Simulation summary

Within r²SCAN, wurtz-stannite Cu$_{2}$MgSiS$_{4}$ is found to have an average volume per atom of 18.6 Å³/atom. As measured, it has a volume of 18.83 Å³/atom (293 K, diffraction).
Zr$_{36}$ReAl$_{17}$C$_{18}$ (Amm2) was studied in r²SCAN, where its average volume per atom equals 17.4 Å³/atom.
Within r²SCAN, MgRuRhIrGeSi (Pnma) is found to have an average volume per atom of 13.7 Å³/atom.
La$_{8}$Mo$_{8}$O$_{35}$ (P$\bar{1}$) was studied in r2SCAN+U, where its average volume per atom equals 13.8 Å³/atom.
Within r²SCAN, Co$_{25}$Al$_{4}$ (I$\bar{4}$3m) is found to have an average volume per atom of 11.2 Å³/atom.
SrB$_{2}$S$_{4}$ (P2$_{1}$/c) was studied in r²SCAN, where its average volume per atom equals 19.0 Å³/atom. Experimentally, it has a volume of 18.67 Å³/atom (diffraction).
Within r2SCAN+D4, Hf$_{3}$Te$_{2}$ (I4/mmm) is found to have an average volume per atom of 25.2 Å³/atom.
Within r²SCAN, ZnGe$_{2}$O$_{5}$ (P2$_{1}$/c) is found to have an average volume per atom of 11.9 Å³/atom.
Zn$_{6}$Sc$_{5}$N$_{9}$ (R$\bar{3}$m) was studied in r²SCAN, where its average volume per atom equals 11.4 Å³/atom.
Within r²SCAN, LiCuO$_{2}$ (C2/m) is found to have an average volume per atom of 9.3 Å³/atom.
Tl$_{2}$Zr$_{6}$N$_{5}$ (R$\bar{3}$m) was studied in r²SCAN, where its average volume per atom equals 14.8 Å³/atom.
Within GGA-PBEsol, Al$_{5}$GeP$_{4}$ (I$\bar{4}$m2) is found to have an average volume per atom of 21.1 Å³/atom.